Simulation summary

r2SCAN gives SrRhAs [P63/mmc] a volume of 23.1 Å³/atom.
MACE-MPA-0 (machine-learned potential) predicts that Rh2O3(II)-type gallium oxide (ε_[001] = +2%, uniaxial) has a lowest optical phonon at the zone centre (negative if imaginary) of 124.0 cm⁻¹.
In the lab, ZnP2 (P43212) shows a band gap of 2.22 eV (roughly, an indirect gap, at 4.2 K, by optical absorption, on a single crystal). PBEsol gives zinc diphosphide [I4_122] a calculated band gap of 0.83 eV.
LDA gives CdSnPAs [Cc] a volume of 26.0 Å³/atom.
LDA gives NaBaScWO6 [F-43m] a formation energy of -3.06 eV/atom.
PBEsol predicts that Y6SbO12 [R-3] has a lowest optical phonon at the zone centre (negative if imaginary) of 125.2 cm⁻¹.
HSE06 predicts that Li2SiSSe2 [Imm2] has a calculated band gap of 1.42 eV.
HSE06 predicts that BaHfSb2O8 [C2/m] has a calculated smallest direct gap of 4.414 eV.
r2SCAN gives MgB2C2 [Pnnm] a longest distance from C to its first shell of neighbours of 1.589 Å.
r2SCAN gives Zn3PdAg [C2/c] a density of states within about 0.2 eV of the Fermi level of 0.270 states/eV per atom.
PBEsol+DMFT gives CoTaO3 [R-3] a largest lasting moment of a d shell in the paramagnet of 1.920 μB and a largest instantaneous moment of a d shell of 1.982 μB.
r2SCAN gives BaZn3Al4 [P4/mmm] (on the lattice of CaZn3Al4) a density of states within about 0.2 eV of the Fermi level of 0.274 states/eV per atom.
GAM predicts that CsO [Cmce] (+2.25% uniaxial strain along [010], other dimensions held) has an energy relative to the unstrained cell of 1.229 meV/atom and a uniaxial stress, positive in tension of 0.770 GPa.
MACE-MPA-0+D3(BJ) (machine-learned potential) gives LiBiOSe [P4/nmm] an elastic constant C44 of 30.16 GPa, a Poisson's ratio (Hill average) of 0.288, a longitudinal speed of sound in a polycrystal of 4.003 km/s, a transverse speed of sound in a polycrystal of 2.186 km/s and an elastic Debye temperature of 280.3 K.
PBEsol+D3(BJ) gives In2Se2S [Cm] (remark: doubtful: it includes the strain energy of another functional's geometry) a formation energy of -0.57 eV/atom.
r2SCAN+D3(BJ) predicts that Bi2Sb2SSeTe4 [Cm] (ε_[001] = -1%, uniaxial) (remark: without LO-TO splitting) has a highest zone-center phonon of 223 cm-1.